DFT results

Within optB88-vdW, L21 GeMnRh₂ (remark: in its own antiferromagnetic order) is found to have a magnetization M of 0.00 μ_B/atom. In the lab, GeMnRh2 (Fm-3m) shows a saturation moment per atom of 1.16 μB (L2_1 Heusler). Within r2SCAN+D3, HgPt (P4/mmm, #123) is found to have an a-axis length of 2.984 Å and a lattice constant c of 3.884 Å. In the lab, HgPt (P4/mmm) shows a = 2.971, c = 3.825 Å (diffraction). spinel-type C₄K₂N₄Zn was studied in SCAN, where its K0 equals 20 GPa. Within DFT-r2SCAN, USi2 (I41/amd) is found to have a U spin magnetic moment ms of 2.11 μ_B.